{"formula": "AlHO₂", "sg": "Pnma", "xc": "r2SCAN, with faces that a learned potential relaxed and DFT didn't", "E_form of a 5 nm particle from MLFF-relaxed slabs not re-relaxed in DFT [eV/atom]": -2.399}
{"formula": "Cs2TaNbN4", "sg": "I-4", "xc": "DFT-HSE06", "calculated minimum vertical gap between the valence and conduction bands [eV]": 2.96, "calculated electronic band gap Eg with SOC included [eV]": 2.87}
{"formula": "BaNNb₁₂O₃₉Sr₈Tl₃", "sg": "Pm", "case": "non-spin-polarized", "xc": "r2SCANh", "ρ [g/cm³]": 5.76}
{"formula": "ErRh3Si2", "sg": "Imma", "xc": "DFT-r2SCAN", "remark": "4f moments left out", "magnetic moment [μB/atom]": 0.00}
{"formula": "antifluorite Li₂Te", "xc": "r2SCAN+rVV10", "ΔEf [eV/atom]": -1.18, "experimental value": "formation enthalpy = -85 kcal/mol, or -1.23 eV/atom (298 K)"}
{"formula": "(011) B₂Fe₃O₆ surface", "sg": "Pnnm", "case": "on: cation", "xc": "r2SCAN+U", "adsorption energy for H₂O bound to a cationic metal or metalloid centre [eV]": -0.71, "adsorption energy for NH₃ bound to a cationic metal or metalloid centre [eV]": -0.83, "cation-site adsorption energy of H₂O relative to that of NH₃ [eV]": 0.12}
{"formula": "Mn₃Pd₆Sn", "sg": "C2/m", "xc": "DFT-r2SCAN", "ρ [g/cm³]": 9.99, "energy relative to competing phases [meV/atom]": 17, "E_coh [eV/atom]": 4.27, "DOS at the Fermi level [per eV per atom]": 0.21}
{"formula": "Ge₄In₃Pt₃", "sg": "Im3̄m", "xc": "a learned potential, on a structure that the potential relaxed and DFT didn't", "volume of the MLFF-optimized structure without DFT optimization [Å^3/atom]": 18.46, "ΔEf with both energy and relaxation from an ML potential instead of DFT [eV/atom]": -0.375, "MLP-predicted formation energy with respect to competing phases for a structure relaxed by the MLP only, without DFT [meV/atom]": 11}
{"formula": "AgAuGaInO₄", "sg": "P2/m", "xc": "DFT-HSE06", "calculated minimum vertical gap between the valence and conduction bands [eV]": 2.06, "calculated electronic band gap Eg with SOC included [eV]": 1.37, "ρ [g/cm³]": 8.58, "energy relative to competing phases [meV/atom]": 21}
{"formula": "(011̄2) AgLaO₂ surface", "sg": "R3̄m", "xc": "DFT-r2SCAN", "remark": "on (01−12), next to Ag and O", "r2SCAN H₂(g) dissociative chemisorption barrier [eV]": 0.97, "r²SCAN barrier height ΔE‡ for dissociating adsorbed H₂ [eV]": 1.05, "r2SCAN transition-state energy for H₂ dissociation [eV]": 0.97, "final-state energy for H₂ dissociation onto adjacent sites (r2SCAN) [eV]": -0.08}
{"formula": "beta-AsCrO₄", "xc": "DFT-HSE06", "remark": "the magnetic order is undecided", "maximum local magnetic moment [μ_B]": 2.41, "magnetisation μ0M [T]": 0.00, "ferromagnetic stabilization energy relative to the lowest competing magnetic order [meV per magnetic atom]": -1}
{"formula": "Li4Ta3Mo4Re3N16", "sg": "Amm2", "xc": "DFT-HSE06", "calculated band-gap energy [eV]": 0.86}
{"formula": "BiHf₁₅O₄₈RhTi₇", "sg": "Cmm2", "xc": "r2SCANh", "ΔEf [eV/atom]": -3.40}
{"formula": "CdF₆O₆Rb₄W₂", "sg": "R3̄m", "xc": "r2SCAN+rVV10", "G-modulus [GPa]": 13, "elastic modulus (E) [GPa]": 34}
{"formula": "(310) AsLi₇O₂ surface", "sg": "Fd3̄m", "xc": "DFT-r2SCAN", "remark": "perhaps lowered by a distortion", "surface energy [J/m^2]": 0.49}
{"formula": "CN₄Ti₅", "sg": "I4/m", "xc": "DFT-r2SCAN", "G-modulus [GPa]": 203, "elastic modulus (E) [GPa]": 494, "experimental value": "CN4Ti5 (alloy, Fm-3m): Young's modulus = 451 GPa (298 K, sound velocity)"}
{"formula": "CdPd₅", "sg": "C2/m", "xc": "DFT-r2SCAN", "G-modulus [GPa]": 49, "elastic modulus (E) [GPa]": 133}
{"formula": "(101̄0) Bi₃Th₅ surface", "sg": "P6₃/mcm", "xc": "r2SCAN+rVV10", "workfunction [eV]": 3.69}
{"formula": "BaVReO7", "sg": "P21", "xc": "DFT-r2SCAN", "G-modulus [GPa]": 14, "elastic modulus (E) [GPa]": 34}
{"formula": "GaHgIn₂P₅Sn", "sg": "P2₁", "xc": "DFT-r2SCAN", "r2SCAN electronic dielectric constant": 10.57}
{"formula": "(001) CsLuScTe₂Th surface", "sg": "P4mm", "case": "different surface termination", "xc": "DFT-r2SCAN", "surface energy [J/m^2]": 0.48}
{"formula": "(001) Ag₂NbRbS₄ surface", "sg": "I222", "xc": "r2SCAN+rVV10", "surface energy [J/m^2]": 0.28}
{"formula": "C15 NbCo2", "sg": "Fd-3m", "case": "(100) surface", "xc": "DFT-r2SCAN", "workfunction [eV]": 4.12}
{"formula": "LiInSiO4", "sg": "Pnma", "xc": "DFT-r2SCAN", "mean atomic volume [Å^3/atom]": 11.0, "experimental value": "volume = 11.02 Å³/atom (293 K, diffraction)"}